DFT results

antifluorite Mg2Sn (space group Fm-3m) by DFT (LDA) (remark: without LO-TO splitting) -> top optical phonon 221 cm⁻¹ [observed: highest zone-centre phonon = 221 cm⁻¹ (antifluorite, ceramic, 300 K, Raman spectroscopy)]
hexagonal Mg3BiPAs2 (space group P-6m2), P = 0.5 GPa by DFT (r2SCAN) (remark: without LO-TO splitting) -> top optical phonon 434 cm⁻¹
Hg3SSe2 (space group I-4m2) by DFT (PBEsol) (remark: without LO-TO splitting) -> top optical phonon 230 cm⁻¹
orthorhombic GaAl2N3 (space group Immm), (001) biaxial strain, ε = -1% by DFT (PBE) (remark: without LO-TO splitting) -> top optical phonon 639 cm⁻¹
trigonal CdMgS2 (space group P3m1) by PET-OMat-S (machine-learned potential) (remark: without LO-TO splitting) -> top optical phonon 316 cm⁻¹
orthorhombic InSbTe4 (space group Cmmm) by MACE-MPA-0 (machine-learned potential) (remark: without LO-TO splitting) -> top optical phonon 136 cm⁻¹
orthorhombic RuIr2NbO8 (space group Cmmm) by MACE-MPA-0 (machine-learned potential) (remark: without LO-TO splitting) -> top optical phonon 691 cm⁻¹
galena (PbS) (space group Fm-3m) by rev-vdW-DF2 (remark: without LO-TO splitting) -> top optical phonon 66 cm⁻¹ [observed: highest zone-centre phonon = 65 cm⁻¹ (at 300 K)]
tetragonal SnGe3 (space group P-4m2), (100) biaxial strain, ε = +2% by DFT (PBE) (remark: without LO-TO splitting) -> top optical phonon 234 cm⁻¹
CuZr (space group Pm-3m), +3% biaxial strain in the (111) plane, other dimensions held by PET-OMat-S (machine-learned potential) (remark: without LO-TO splitting) -> top optical phonon 148 cm⁻¹
GaAl2BAs4 (space group P3m1) by SevenNet-0 (machine-learned potential) (remark: without LO-TO splitting) -> top optical phonon 539 cm⁻¹
B1 ScN by DFT (r2SCAN) (remark: without LO-TO splitting) -> top optical phonon 306 cm⁻¹ [observed: ScN (Fm-3m): highest zone-centre phonon = 340.7 cm⁻¹ (film, spectroscopic ellipsometry)]
cubic CdV2O6 (space group Fm-3m) by PET-MAD-S 1.6+D3(BJ) (machine-learned potential) (remark: without LO-TO splitting) -> top optical phonon 949 cm⁻¹
tetragonal RhCuAl4 (space group P4/mmm) by PET-OMAD-S (machine-learned potential) (remark: without LO-TO splitting) -> top optical phonon 385 cm⁻¹
rhombohedral Co3IrSi4 (space group R3) by SevenNet-l3i5 (machine-learned potential) (remark: without LO-TO splitting) -> top optical phonon 390 cm⁻¹
Pb2AlNbO6 (space group P4/mmm) by MACE-MPA-0 (machine-learned potential) (remark: without LO-TO splitting) -> top optical phonon 655 cm⁻¹
monoclinic W5Mo2C7 (space group Cm) by PET-OMAD-S (machine-learned potential) (remark: without LO-TO splitting) -> top optical phonon 677 cm⁻¹
cubic InP (space group F-43m), +1% axial strain in the [111] direction by PBE+D3(BJ) (remark: without LO-TO splitting) -> top optical phonon 298 cm⁻¹ [observed: unstrained InP (zinc blende, F-43m): highest zone-centre phonon = 305 cm⁻¹ (single crystal, 300 K, Raman scattering)]
trigonal Co4Ag3Al7 (space group P3m1) by EAM (force field) (remark: doubtful: it relaxed to a cell whose proportions differ from the given one's by over 8%; without LO-TO splitting) -> top optical phonon 306 cm⁻¹
zinc-blende CdTe by DFT (PBEsol) (remark: without LO-TO splitting) -> top optical phonon 143 cm⁻¹ [observed: highest zone-centre phonon = 141 cm⁻¹ (Raman scattering)]
rutile VO2 (space group P42/mnm) by PET-OMat-S (machine-learned potential) (remark: doubtful: it relaxed to a cell whose proportions differ from the given one's by over 8%; without LO-TO splitting) -> top optical phonon 767 cm⁻¹ [observed: VO2 (low-temperature phase, P21/c): highest zone-centre phonon = 710 cm⁻¹ (infrared-active, E perpendicular to a_m, infrared spectroscopy)]
Hg4SSeTe2 (space group Pm) by PET-OMat-S+D3(BJ) (machine-learned potential) (remark: without LO-TO splitting) -> top optical phonon 242 cm⁻¹
GaZr (space group P-6m2) by DFT (PBE) (remark: without LO-TO splitting) -> top optical phonon 228 cm⁻¹
orthorhombic TaNb3As2Bi2 (space group Pmm2) by DFT (r2SCAN) (remark: without LO-TO splitting) -> top optical phonon 246 cm⁻¹
SrMg2Al (space group P4/mmm), on the lattice of SrMg2Tl by PET-MAD-S 1.6 (machine-learned potential) (remark: doubtful: it relaxed to a cell whose proportions differ from the given one's by over 8%; without LO-TO splitting) -> top optical phonon 221 cm⁻¹
SnSSe, nanosheet by PBE+D3(BJ) (remark: without LO-TO splitting) -> top optical phonon 323 cm⁻¹
monoclinic In3GaSe4 (space group Cm), +1.2% axial strain in the [010] direction by PBE+D3(BJ) (remark: without LO-TO splitting) -> top optical phonon 251 cm⁻¹
monoclinic Al3PAsSb (space group Cm), fixed Ga3PAsSb cell by DFT (PBEsol) (remark: without LO-TO splitting) -> top optical phonon 421 cm⁻¹
CuCd (space group Pm-3m) by DFT (PBEsol) (remark: without LO-TO splitting) -> top optical phonon 168 cm⁻¹
Cs2AgBiCl6 (space group P4/mmm) by MACE-MPA-0 (machine-learned potential) (remark: without LO-TO splitting) -> top optical phonon 232 cm⁻¹ [observed: Cs2AgBiCl6 (Fm-3m): highest zone-centre phonon = 280 cm⁻¹ (single crystal, Raman spectroscopy at 532 nm)]
2H-WSe2 (space group P6_3/mmc), (0001) biaxial strain, ε = -3.6% by r2SCAN+D3(BJ)-ATM (remark: without LO-TO splitting) -> top optical phonon 319 cm⁻¹ [observed: unstrained WSe2 (P63/mmc): highest zone-centre phonon = 310 cm⁻¹ (resonant Raman scattering)]
cubic SrTiO3, fixed BaTiO3 cell by DFT (PBE) (remark: without LO-TO splitting) -> top optical phonon 456 cm⁻¹ [observed: unstrained SrTiO3 (cubic perovskite, Pm-3m): highest zone-centre phonon = 546 cm⁻¹ (earlier experimental reports)]